Computed values

[DFT (PBE)] ZnMnS2 [Cm], +0.5% biaxial strain in the (001) plane: computed band gap = 1.3 eV
[PBE+D3(BJ)] Mo3ReSe8 [Pmm2]: computed band gap = 0.0 eV
[DFT (PBEsol)] BiSbTe3 [R3m] (remark: doubtful: the gap is so narrow that the bands may be crossed or inverted): computed band gap = 0.1 eV
[DFT (PBEsol)] MoFe7 [P-6m2], at 4 GPa: computed band gap = 0.0 eV
[HSE06@PBE] Ga6NP5 [C222], -1.2% biaxial strain in the (001) plane: computed band gap = 1.5 eV
[DFT (LDA)] Co4HfNbSi4 [Cmmm]: computed band gap = 0.0 eV
[GW (G0W0@PBE)] GeSnO3 [Amm2]: computed band gap = 2.3 eV
[DFT (PBE)] β-tritin tetranitride: computed band gap = 0.2 eV; vs lab value: Sn3N4 (Fd-3m): band gap 1.6 eV (powder, soft X-ray absorption and emission spectroscopy)